When InAs deformed to +2% strain is calculated with VASP (HSE06, coarse mesh), the log10 of the direct hole Auger coefficient C$_{p}$ is -25.94 cm⁶/s and the energy of the lowest X or L valley above the Γ valley is 1.20 eV.

We ran HSE06+D3 on Al$_{2}$CuTlTe$_{4}$ [I$\bar{4}$m2] and found that its calculated band gap is 1.3 eV.

We ran DFT-PBE on BaZrCu4 [P6/mmm] and found that its magnetic moment per atom is 0.0 μ_B/atom.

When tungsten dinitride [P$\bar{6}$m2] is calculated with DFT-r2SCAN, the calculated lowest direct bandgap is 1.55 eV.

When Sr2TaSbO6 [R3] is calculated with DFT-r2SCAN, the formation enthalpy is -2.7 eV/atom.

We ran r2SCAN+D4 on SiNI [Pca21] and found that its magnetic moment per atom is 0.0 μ_B/atom.

We ran DFT-r2SCAN on Cd$_{5}$Ti$_{4}$N$_{3}$ [R3m] and found that its D$_{calc}$ is 7.50 g/cm³, its atomisation energy per atom is 4.22 eV/atom and its DOS at the Fermi level is 0.409 per eV per atom.

We ran our DFT code (PBEsol) on Si: silicon with 1 F and 2 Si added, structure 29ef24 and found that its ΔE vs. initial structure is -1.55 eV.

We ran r2SCAN+rVV10 on demicheleite-(Cl) (bismuth sulfochloride) and found that its formation enthalpy is -0.8 eV/atom. When it is measured, the formation enthalpy is -208 kJ/mol (give or take 0.023, at 298 K, from decomposition pressures).

We ran HSE06+D3 on Sb$_{2}$Te$_{5}$O$_{16}$F$_{8}$ [P1] and found that its calculated band gap is 3.5 eV.

When the (001) surface of matlockite-type lead fluoroiodide is calculated with r2SCAN+rVV10, the surface energy σ is 0.1 J m⁻².

We ran DFT-r2SCAN on PdCa$_{2}$KH$_{5}$ [I4/mcm] and found that its D$_{calc}$ is 3.07 g/cm³, its ΔE vs. competing phases is 36 meV/atom and its atomisation energy per atom is 2.84 eV/atom.